How well do first-principles methods describe orthorhombic SmCoO3?

Density
- calculated, r2SCAN+U: 8.08 g/cm³
- calculated, DFT-r2SCAN: 8.09 g/cm³
- calculated, DFT-PBE: 7.85 g/cm³
- experiment: 8.04 g/cm³ (perovskite, from unit-cell volume)

Volume
- calculated, DFT-PBE: 10.88 Å³/atom
- calculated, DFT-r2SCAN: 10.56 Å³/atom
- calculated, r2SCAN+U: 10.58 Å³/atom
- experiment: 10.59 Å³/atom (diffraction)